DFT results

Formula, Symmetry, System, measured, Method, Remark, Result
C24H16, P21, at 8 GPa, "C24H16 (P21): optical gap 2.21 eV (film, UV-vis absorption onset)", HISS, -, calculated smallest direct gap 0.718 eV; hole mass (harmonic mean over directions) 1.021 m_e
Au2Cu, Cmcm, +2% biaxial strain in the (001) plane, -, mBEEF, -, calculated band gap 0.00 eV
FePdB2, Imma, spins alternating (010) planes, -, DFT (r2SCAN), -, magnetic moment 0.00 μB/atom
BaCa4Te3Se2, Cm, -, -, r²SCAN+D4, doubtful, electron effective mass 0.39 m_e
Zn3CrO6, R3, -, -, MACE-MPA-0 (machine-learned potential), -, lowest optical phonon at the zone centre (negative if imaginary) 103.1 cm⁻¹
Sc3TiPd12, P-3m1, -, -, DFT-PBEsol, -, lowest optical phonon at the zone centre (negative if imaginary) 53.20 cm⁻¹
LaCoH5, Immm, at 8 GPa, -, DFT (r2SCAN), -, density of states within about 0.2 eV of the Fermi level 0.098 states/eV per atom
Ti4PdCu, P4/mmm, -, -, revTPSS, -, density of states within about 0.2 eV of the Fermi level 0.571 states/eV per atom